[hybrid DFT (HSE06)] SnSb₂Te₄, ultrathin sheet, -1.2% biaxial strain in its plane: electron affinity χ = 4.10 eV
[DFT-PBEsol] Zn₂PI (space group P6̄m2), at 0.5 GPa (remark: without LO-TO splitting): highest optical phonon frequency at Γ = 228 1/cm
[hybrid DFT (HSE06)] Al₂ScN₃ (space group P3m1), on the lattice of Al2GaN3: calculated E_g = 4.14 eV
[DFT (LDA)] AuAlCl₄ (space group R3̄m): E_f = -0.80 eV/atom
[DFT-PBE] Ge3Sn (space group P63mc) (remark: without LO-TO splitting): highest optical phonon frequency at Γ = 252 1/cm
[PET-OMat-S (machine-learned potential)] La₂NiTiO₆ (space group P4/mmm) (remark: without LO-TO splitting): highest optical phonon frequency at Γ = 703 1/cm
[non-SCC DFTB (tight binding)] SiO₂ (space group Pna2₁), +2.25% shear strain between [100] and [010]: strain energy = 0.576 meV/atom, σ_shear = 0.594 GPa
[DFT-PBEsol] Ni₄GeSi₃ (space group R3), +3% biaxial strain in the (0001) plane: strain energy = 15.14 meV/atom, mean in-plane stress σ_∥ (positive = tensile) = 6.412 GPa
[GFN1-xTB (tight binding)] Ga₂Al₂SbPAs₂ (space group C2): relative energy E_rel (reference: Fmm2 ordering) = 5.391 meV/atom
[GW (G0W0 from LDA)] cubic perovskite SrTiO₃, +2% biaxial strain in the (001) plane: calculated direct band gap = 3.627 eV [experimental value: unstrained SrTiO3 (Pm-3m): smallest direct gap = 3.85 eV (spectroscopic ellipsometry at room temperature)]
[r2SCAN+SOC] Li₂AuBi (space group F4̄3m): density of states within about 0.2 eV of the Fermi energy = 0.076 states/eV per atom
[DFT-PBEsol] YAlS3 (space group P63/mmc), at 2.5 GPa: ΔH relative to Pm3̄m = -334.9 meV/atom
[MACE-MPA-0 (machine-learned potential)] Cu₂ZnSnSe₄ (space group I4̄2m), at 8 GPa (remark: without LO-TO splitting): highest optical phonon frequency at Γ = 250 1/cm [experimental value: Cu2ZnSnSe4 (I-4) at ambient pressure: highest zone-centre phonon = 236 cm⁻¹ (powder, Raman)]
[DFT (r2SCAN)] Cd2ZnTe3 (space group P63mc) (remark: doubtful: it includes the strain energy of another functional's geometry): relative energy taking the P3m1 atomic ordering with 33% unlike-species pairs as zero = -0.038 meV/atom
[DFT (r2SCAN)] Cu₈VO₆ (space group P6₃cm): magnetic moment = 0.07 μB/atom
[rigid-ion Morse (force field)] GeSiO₄ (space group Cmmm), +1.12% shear strain between [001] and [100]: strain energy = 0.744 meV/atom, σ_shear = 2.401 GPa
[DFT (LDA)] Sc₂AlGaO₆ (space group R3) (remark: doubtful): hole effective mass (harmonic mean over directions) = 2.533 mₑ
[DFT-PBE] YSi₂NbO₈ (space group I4̄): hole effective mass (harmonic mean over directions) = 1.515 mₑ
[DFT-PBEsol] In₃P₂As (space group Cm), -2% biaxial strain in the (001) plane: unit-cell parameter a = 17.93 angstrom, b lattice parameter = 4.126 angstrom, c = 8.540 angstrom, density = 5.195 g/cc, average nearest-neighbor distance = 2.538 angstrom, shortest P–X distance (X in the first shell) = 2.520 angstrom
[MACE-MPA-0 (machine-learned potential)] Al3PAsSb (space group Imm2): E_f = -0.38 eV/atom
[DFT-PBEsol] Pd₂GeSi (space group P2₁/m), +2.4% biaxial strain in the (001) plane: density of states within about 0.2 eV of the Fermi energy = 0.242 states/eV per atom, strain energy = 10.99 meV/atom, mean in-plane stress σ_∥ (positive = tensile) = 4.729 GPa
[DFT (LDA)] NaSb (space group P6₃/mmc), started as wurtzite (remark: doubtful: it includes the strain energy of another functional's geometry): total energy with respect to the P21/c structure = 683.7 meV/atom
[DFT (r2SCAN)] Pb₃F₅I (space group Cmc2₁), +3.6% shear strain between [010] and [100]: hole effective mass (harmonic mean over directions) = 1.419 mₑ, strain energy = 0.384 meV/atom, σ_shear = 0.242 GPa
[PBE+D3(BJ)] α-SnO: unit-cell parameter a = 3.838 angstrom, c = 4.747 angstrom, density = 6.397 g/cc, average nearest-neighbor distance = 2.243 angstrom, shortest O–X distance (X in the first shell) = 2.243 angstrom, distance from O to its farthest first-shell neighbor = 2.243 angstrom [experimental value: a = 3.802, c = 4.836 Å (tetragonal), density = 6.45 g/cm³ (tP4)]
[rev-vdW-DF2] Sb₂S₂Te (space group I4₁md): average volume per atom = 29.8 Å³ per atom
[MACE-MPA-0 (machine-learned potential)] Y₂ScAlO₆ (space group P6̄m2): average volume per atom = 13.0 Å³ per atom
[SevenNet-0 (machine-learned potential)] TaNbS₅ (space group I4mm) (remark: without LO-TO splitting): highest optical phonon frequency at Γ = 514 1/cm
[MACE-MPA-0 (machine-learned potential)] MnFePd (space group Fmm2): elastic-constant Debye temperature T_D = 339.9 K
[DFT-PBE] α-Si₃N₄, -1% biaxial strain in the (0001) plane: strain along the (0001) plane normal = 0.564 %
[PET-OMAD-S (machine-learned potential)] HfZrSe₆, ultrathin sheet, +3% biaxial strain in its plane: strain energy = 13.09 meV/atom, average in-plane stress (tensile positive) = 2.689 N/m
[DFT (LDA)] monoclinic AlNbO4 (space group C2/m), on the lattice of GaNbO4 (remark: doubtful): electron band mass = 1.40 mₑ
[SevenNet-l3i5 (machine-learned potential)] OsFe₂Pt (space group P4/mmm) (remark: doubtful: it relaxed to a cell whose proportions differ from the given one's by over 8%): incompressibility = 260 GPa